DFT results

With HSE06@PBE, we obtain for GaYBN3 (Cmcm) a calculated energy gap of 1.8 eV.
With DFT-HSE06, we obtain for Pt2NCl (P-4m2) (under biaxial strain of +0.8% in the (001) plane) a calculated energy gap of 0.0 eV.
With HSE06@PBE, we obtain for CdInGaSe4 (I-4) (under biaxial strain of -4.5% in the (110) plane) a calculated energy gap of 1.7 eV.
With PBE0, we obtain for ordered Sc0.5Ga0.5N (P3m1) a calculated energy gap of 4.1 eV.
Calculations on Ga3Al3AsP5 (P1) (at 0.5 GPa) with HSE06@PBE yield a calculated energy gap of 2.2 eV.
Calculations on HfGeO4 (I41md) with PBEsol+U yield a calculated energy gap of 1.7 eV.
Calculations on SnO2 (P3221) with DFT-PBE yield a calculated energy gap of 1.8 eV. In the lab, SnO2 (P42/mnm) shows a band gap of 3.6 eV (n-type).
With WC, we obtain for WSSe (P-3m1) (uniaxially strained by +1.2% along [1-100]) a calculated energy gap of 0.7 eV. In experiments on WSSe (P3m1), the optical gap is 1.89 eV (film, 1 layer, 4 K, reflectance contrast and photoluminescence).
Calculations on Ga2SeS (R3m) with DFT-r2SCAN yield a calculated energy gap of 1.5 eV.
With DFT-PBEsol, we obtain for MgGeNP (P3m1) a calculated energy gap of 1.3 eV.
Calculations on VTaO4 (Cmc2_1) (external pressure of 10 GPa) with mBJ yield a calculated energy gap of 3.1 eV.
With GW (G0W0@LDA), we obtain for MgS (F-43m) a calculated energy gap of 5.0 eV.